Computed values

At the DFT (r2SCAN) level, kotulskite (PdTe) [P63/mmc] shows a C13 of 78.22 GPa, a C33 of 150.1 GPa, a C44 of 15.67 GPa, a VRH Poisson's ratio of 0.414, a polycrystalline longitudinal sound velocity of 3.830 km s⁻¹ and a speed of sound (shear waves, polycrystal) of 1.467 km s⁻¹. According to DD-r2SCANH, SrCa₂MoN₄ [Pmn2₁] (at 4 GPa) has a computed Eg (direct) of 4.218 eV. According to PET-OMat-S+D3(BJ) (machine-learned potential), GeH₃Cl [Cmc2₁] has a cell volume per atom of 15.8 Å^3/atom. According to SevenNet-l3i5 (machine-learned potential), TaNb₃N₄ [P2₁/m] has a bulk modulus B of 280 GPa. According to DFT (PBEsol), In₄Sn₄BiSb₃ [P3m1] has an average DOS within approximately ±0.4 eV of the Fermi level of 0.427 states/eV per atom. According to PBEsol+SOC, Mo₃Co₂Ni [P6̄m2] has an average DOS within approximately ±0.2 eV of the Fermi level of 1.065 states/eV per atom, a largest on-site spin moment of 0.573 μ_B and a magnitude of the largest atomic orbital magnetic moment of 0.045 μ_B. At the PET-OMat-S (machine-learned potential) level, Zr3W [Immm] shows a ΔHf of 0.10 eV per atom. At the EAM (force field) level, Pt₃Pd₄ [R3] shows a cell volume per atom of 14.7 Å^3/atom. According to SevenNet-0 (machine-learned potential), FeCo3Ni3 [R3m] has a bulk modulus B of 68 GPa. At the DFT-LDA level, Cr₇Ga [I4/mmm] shows a total magnetic moment per atom of 0.00 μB/atom. At the HSE06+D3(BJ) level, Hf4Pd4BiSb3 [Fmm2] (on the lattice of Hf4Ni4BiSb3) shows a computed Eg of 0.00 eV. At the DFT (PBEsol) level, TiO₂ [P6₃/mmc] (at 4 GPa) shows a cell volume per atom of 23.3 Å^3/atom. Measurements on TiO2 (P42/mnm) at ambient pressure find a volume of 10.39 Å³/atom (300 K, diffraction). According to SevenNet-0+D3(BJ) (machine-learned potential), Ba₂AgSbO₆ [I4/m] has a C44 of 24.13 GPa, a VRH Poisson's ratio of 0.341, a polycrystalline longitudinal sound velocity of 4.632 km s⁻¹, a speed of sound (shear waves, polycrystal) of 2.276 km s⁻¹ and a Debye temperature from elastic wave velocities of 309.4 K. At the DFT (PBEsol) level, UAsS [I4/mmm] shows a ΔHf of -1.10 eV per atom. According to DFT (r2SCAN), NaBeSb [P4/nmm] has a ΔHf of -0.26 eV per atom. At the DFT (r2SCAN) level, Cs2ThCl6 [Fm-3m] shows a computed Eg of 5.33 eV.